Calculated properties

Crystal; Space group; System; Method; Remark; Result; measured
orthorhombic TaTiW; Imma; neutral Ti monovacancy, 36-site supercell; DFT-r2SCAN; -; density of electronic states g(E) within roughly 0.4 eV on either side of the Fermi level 0.755 states/eV per atom; -
rhombohedral CrCuS2; R3m; (11-20) surface plane, slab thickness = 3.5 Å; DFT (LDA); -; maximum spin magnetic moment on a single atom 3.150 μ_B; -
chalcopyrite As2SiZn; I-42d; -; DFT-r2SCAN; -; calculated bandgap energy 1.42 eV; band gap = 1.74 eV (experimental pseudodirect gap quoted from Landolt-Börnstein)
trigonal AsGa3PSb; P3m1; neutral P on the As site, 24-atom supercell, referenced to the pure elements; SevenNet-0 (machine-learned potential); -; formation energy -0.10 eV; -
TiMoSi2; P21/m; (110) surface, 9.2 Å film; optB88-vdW; -; surface energy σ 2.09 J m⁻²; -
ScInNb2S4Se4; Cm; -; PBE+D3(BJ); -; cell volume per atom 22.0 Å^3/atom; -
BaSrPI; R3m; (11-20) surface, 6.9 Å film; DFT (LDA); -; ionization potential 3.28 eV; -
ReO3-type MoO3; Pm-3m; -; DFT-PBEsol; doubtful; density of electronic states g(E) within roughly 0.4 eV on either side of the Fermi level 0.200 states/eV per atom; -
orthorhombic Si4TaTi3; Pmmm; Si-site Ge (site 2 of 2), 1/16 substitution; DFT-PBEsol; -; "cell parameter a 3.572 Å; lattice constant b 4.328 Å; c lattice constant 7.542 Å; average bond length at the dopant site (12 nearest neighbors) 2.788 Å; volume change per atom 0.622 %"; -
bcc Au; -; (110) surface plane, slab thickness = 11.5 Å; DFT (LDA); doubtful: it includes the strain energy of another functional's geometry; surface energy σ 1.17 J m⁻²; Au (Fm-3m): mean surface energy = 1.39 J/m² (at melting point)
monoclinic CrO5Pb2; C2/m; neutral O monovacancy (site 3 of 4), 32-site supercell; DFT-r2SCAN; -; "mean outward NN displacement Δr around the defect -0.302 Å; largest atomic shift in the host crystal 2.493 Å"; -
orthorhombic F4MgZn; Cmmm; neutral Zn monovacancy, -2% equibiaxial strain parallel to (001) ({001} of the underlying tetragonal lattice), 24-atom simulation cell, pure elements as reservoirs; PET-OMat-S (machine-learned potential); -; formation energy 8.45 eV; -
Pb3S2Se2Sn; -; 2D form; DFT-HSE06; doubtful: the step to a band edge, which was taken from another method's bands, may not hold here; E_vac − E_CBM 2.89 eV; -
SrBiSbO6; P312; -; DFT-PBEsol; -; electron effective mass 0.43 m0; -
tetragonal O6Sr2TiZr; I4/m; O-site N (6-fold site), 16.7% N doping; mBJ; -; "calculated widest DOS gap near the Fermi level E_F 1.284 eV; calculated energy gap between occupied and unoccupied states 0.000 eV"; -
monoclinic GeSi; Cm; neutral Ge monovacancy (next to 2 Ge and 2 Si), 30-site supercell; optB86b-vdW; -; calculated energy gap between occupied and unoccupied states 0.000 eV; -